DFT results

r²SCAN+rVV10 predicts that tetragonal Li2BaCl4 in I-42m has a volume of 24.4 Å³/atom.
DFT-HSE06 gives rhombohedral Ca2GaTaO6 in R-3 a theoretical band gap of 6.16 eV.
r²SCAN+U gives orthorhombic CsCoPdF5 in Imma a density of 4.99 g/cm³ and an energy above competing phases of -14 meV/atom.
DFT-r2SCAN gives tetragonal RhPd2PtZn4 in I4/mmm a bulk modulus of 180 GPa.
DFT-r2SCAN predicts that tetragonal BaF2 (barium fluoride) in P42/mnm has a net magnetic moment of 0.00 μB/atom.
constrained RPA (on PBEsol's bands without spin) predicts that orthorhombic MgV2O5 in Cmcm has a repulsion U in the frontier d bands by constrained RPA of 2.4 eV, a ratio U/W of the frontier d bands by constrained RPA of 2.23 and a ratio of the cost of moving an electron between two ions to its orbitals' spread by hopping of 2.50.
DFT-HSE06 gives monoclinic LaAlN2 in P21/c a theoretical least direct gap of 3.72 eV.
DFT-r2SCAN predicts that monoclinic Sr3Pd5Zn4 in C2/m has a net magnetic moment of 0.00 μB/atom.
DFT-PBE predicts that cubic MgGa3 in Pm-3m has a shear modulus of 15 GPa and a Young's modulus of 41 GPa.
DFT-r2SCAN predicts that monoclinic YScNiAl2 in C2/m has a formation energy of -0.50 eV/atom.
HSEsol gives BaAl2TeSe3 in C2 a formation energy of -1.36 eV/atom.
DFT-PBE predicts that hexagonal Rb2MnF6 (rubidium hexafluoromanganate(IV)) in P63mc has a volume of 17.6 Å³/atom. When Rb2MnF6 (P63mc) is measured, the volume is 15.67 Å³/atom (diffraction).
DFT-r2SCAN gives NaN3 in C2/m an electronic permittivity by r2SCAN of 2.33. Measurements on NaN3 (R-3m) find an electronic permittivity of 2.2.
DFT-HSE06 predicts that hexagonal NaGeCl3 in P63 has a theoretical band gap of 4.06 eV.
r²SCAN+rVV10 predicts that monoclinic (H3O)4K3Na(SO4)4 in Pc has a formation energy of -1.47 eV/atom.
DFT-r2SCAN gives cubic Tl3TaS4 in I-43m an electronic permittivity by r2SCAN of 6.39.